Task: estimate the PET-OMat-S (machine-learned potential) result for SiMoN2 (space group P3m1).
Answer: bulk modulus K 238 GPa

Q: What does r²SCAN give for NaAs2 (space group Fd-3m)?
A: The bulk modulus K is 54 GPa.

Q: What does AM05 give for B1 ScN?
A: The bulk modulus K is 209 GPa.
Measurements on it find a bulk modulus of 221 GPa (powder, synchrotron XRD in a diamond anvil cell to 53.9 GPa).

Task: estimate the GGA-PBE result for TiGe (space group P63/mmc).
Answer: bulk modulus K 82 GPa

Q: What does GGA-PBEsol give for AgCuTl₂S₄ (space group I-4)?
A: The bulk modulus K is 62 GPa.

Q: What does LDA give for isoferroplatinum (Pt₃Fe) (remark: not the ground state; doubtful)?
A: The bulk modulus K is 273 GPa.

Q: What does SevenNet-0 (machine-learned potential) give for BaPbF₆ (space group R-3m)?
A: The bulk modulus K is 45 GPa.

Q: What does PET-MAD-S 1.6 (machine-learned potential) give for Mg₂Hg₃STe₄ (space group Cm)?
A: The bulk modulus K is 40 GPa.

Task: estimate the MACE-MPA-0 (machine-learned potential) result for TiVO₄ (space group P2₁/m).
Answer: bulk modulus K 107 GPa

Task: estimate the GGA-PBE result for AuSn₃ (space group Pm-3m).
Answer: bulk modulus K 60 GPa

Task: estimate the PET-OMat-S (machine-learned potential) result for YNbO₄ (space group Cmmm).
Answer: bulk modulus K 165 GPa

Q: What does GGA-PBE give for Ga₂AlN₂As (space group P3m1)?
A: The bulk modulus K is 101 GPa.

Task: estimate the PET-OMat-S (machine-learned potential) result for Mg₄ZrSnSi₂N₈ (space group P1).
Answer: bulk modulus K 139 GPa

Q: What does PET-MAD-S 1.6 (machine-learned potential) give for Ga3PBi2 (space group Imm2)?
A: The bulk modulus K is 49 GPa.

Q: What does revPBE give for Cu (space group Fm-3m)?
A: The bulk modulus K is 127 GPa.
In the lab, it shows a bulk modulus of 137 GPa (fcc, 298 K).

Q: What does GGA-PBE give for GaAlP₂ (space group R3m) (lattice parameters set to GaAlAs₂ values)?
A: The bulk modulus K is 44 GPa.